Ga2AlP3 in C222 was studied in M11, where its computed bandgap equals 6.17 eV. Within DFT-HSE06, triclinic CaGe₂O₅ is found to have a computed bandgap of 4.64 eV. Within r2SCAN50, CsBiH in C2/m is found to have a computed bandgap of 2.44 eV. Within GAM, FeGa in Pm-3m is found to have a computed bandgap of 0.00 eV. cubic perovskite TlMnF₃ was studied in B3PW91, where its computed bandgap equals 4.51 eV. YW₄Cu₃O₁₂ in Im-3 (constrained to the YCr₄Cu₃O₁₂ lattice) was studied in DFT-HSE06, where its computed bandgap equals 0.00 eV. Within DFT-HSE06, HfMn₂Ni₉ in P4/mmm (uniaxial [100] strain of -1.5%) is found to have a computed bandgap of 0.00 eV. Within DFT-HSE06, Mg₂ZrCu in P4/mmm is found to have a computed bandgap of 0.00 eV. Within DFT-PBEsol, Y₃Os₂Au in P4/mmm is found to have a computed bandgap of 0.00 eV. ordered Ge₀.₅Sn₀.₂₅Si₀.₂₅P in I-4 was studied in DFT-HSE06, where its computed bandgap equals 0.00 eV. Within DD-PBE0, NaAg2GaCl6 in R3 (on the lattice of NaAg2InCl6) is found to have a computed bandgap of 4.11 eV. Within DFT-PBEsol, HgO in Pm-3m is found to have a computed bandgap of 0.00 eV. In experiments on HgO (Pnma), the band gap is 1.9 eV (powder). ScNb₃Co₈ in R3m was studied in DFT-HSE06, where its computed bandgap equals 0.00 eV. Within DFT-PBEsol, ordered Cd₀.₇₅Hg₀.₂₅S in R3m (+3% equibiaxial strain in (11-20)) is found to have a computed bandgap of 0.24 eV. Ba₂AgCd₄Al₃ in P-4m2 (constrained to the Ba₂AgIn₄Al₃ lattice) was studied in DFT-HSE06, where its computed bandgap equals 0.00 eV. Zr2PtPd3Si4 in P-4m2 was studied in HISS+SOC, where its computed bandgap equals 0.00 eV. Within SCAN0, 3R-AgGaO₂ is found to have a computed bandgap of 3.13 eV. In experiments on it, the optical gap is 2.38 eV (optical onset). chalcopyrite ZnGeAs₂ (at 1 GPa) was studied in mBJ, where its computed bandgap equals 1.12 eV. When ZnGeAs2 (I-42d) at ambient pressure is measured, the band gap is 1.15 eV. MgZrF₆ in P4/mmm (67% unlike-species pairs, P4/mmm ordering) was studied in DFT-HSE06, where its computed bandgap equals 6.61 eV. Within DFT-HSE06, CsNa₂P in R-3m is found to have a computed bandgap of 0.81 eV. PbFe4As10O22 in P-1 (+1% biaxial strain in the (001) plane, other dimensions held) was studied in r2SCAN+rVV10 (remark: not the ground state), where its computed bandgap equals 0.94 eV. Within DFT-HSE06, ordered Ba₀.₅Sr₀.₅O₂ in C2/m (at 16 GPa) is found to have a computed bandgap of 4.12 eV. Within DFT-PBEsol, AcFeO6Br in P312 is found to have a computed bandgap of 0.00 eV. Ni₂PtCu₄Al₃ in P3m1 (at 4 GPa) was studied in DFT-PBEsol, where its computed bandgap equals 0.00 eV.